Calculated properties

DD-r²SCANH predicts that orthorhombic strontium aluminate (SrAl<sub>2</sub>O<sub>4</sub>) (space group Ama2) has a computed direct band gap of 7.563 eV. In the lab, SrAl2O4 (P21) shows a band gap of 6.5 eV.
DFT-LDA predicts that tetragonal aluminum thiophosphate (AlPS<sub>4</sub>) (space group I-4) (-2% biaxial strain in the (001) plane) has a computed direct band gap of 2.482 eV.